How well do first-principles methods describe K2H6PbO6 (R-3)?

Lattice constant a. Calculations give 6.83 Å with HSE06 and 6.647 Å with r2SCAN. Experiment gives 6.621 Å (diffraction) and 6.625 Å (single crystal, single-crystal X-ray diffraction).

Lattice constant c. Calculations give 12.82 Å with r2SCAN and 12.46 Å with HSE06. Measurements give 12.975 Å (diffraction) and 12.998 Å (single crystal, single-crystal X-ray diffraction).